First-principles data

formula; space group; case; functional; remark; result; experiment
orthorhombic AsCrO4; Cmcm, orthorhombic; -; SevenNet-0 (machine-learned potential); "not the ground state; without LO-TO splitting"; highest optical phonon frequency at Γ 815 cm⁻¹; -
orthorhombic intermetallic WMo3; Pmma, orthorhombic; -; PBE; -; average DOS within approximately ±0.2 eV of the Fermi level 0.581 states/eV per atom; -
Ga3AlN4; P3m1; -; HSE06@PBE; -; computed lowest direct band-gap energy E_dir 3.646 eV; Ga3AlN4 (alloy, P63mc): band gap 3.95 eV (film, 106 nm, 300 K, spectroscopic ellipsometry)
NiCu; Pmma; -; MACE-MPA-0 (machine-learned potential); -; ΔE vs. P-6m2 order 22.59 meV/atom; -
orthorhombic ytterbium silicide YbSi; Cmcm, orthorhombic; +1.6% axial strain in the [100] direction; WC; doubtful; avg. Fermi velocity vF 0.678 10⁵ m/s; -
tetragonal cadmium mercury selenide CdHgSe2; P-4m2, tetragonal; at 2 GPa; PBEsol; -; cell volume per atom 28 Å³/atom; -
cubic intermetallic MnFe; Pm-3m, cubic; -1.5% axial strain in the [111] direction; PBEsol; -; "lattice parameter along the a axis 2.765 angstrom; crystallographic density Dx 8.706 g/cm³; mean distance to the closest neighbouring atom 2.365 angstrom; d_min(Fe–first shell) 2.365 angstrom; longest Fe–X distance (X = first-shell neighbor) 2.404 angstrom; average strain perpendicular to the loading direction 0.352 %"; -
tetragonal manganese cadmium sulfide MnCd2S3; I-4m2, tetragonal; -; PBEsol; -; largest single-site spin moment (m_max) 3.825 μB; -
rhombohedral intermetallic PtAu2CdZn4; R-3m, rhombohedral; -; MACE-MPA-0 (machine-learned potential); -; frequency of the lowest Γ-point optical mode (negative values denote imaginary frequencies) 13.10 cm⁻¹; -
rhombohedral intermetallic Ta11V2Co13; R-3m, rhombohedral; -; PBE; -; largest single-site spin moment (m_max) 1.190 μB; -
orthorhombic potassium cobalt oxide KCoO2; Cmme, orthorhombic; +3% biaxial (001) strain at constant perpendicular cell length; LDA; -; "mean distance to the closest neighbouring atom 2.040 angstrom; d_min(O–first shell) 1.726 angstrom; longest O–X distance (X = first-shell neighbor) 2.014 angstrom"; -
hexagonal intermetallic IrCuAl6; P-6m2, hexagonal; at 2.5 GPa; RPBE; -; average DOS within approximately ±0.2 eV of the Fermi level 0.336 states/eV per atom; -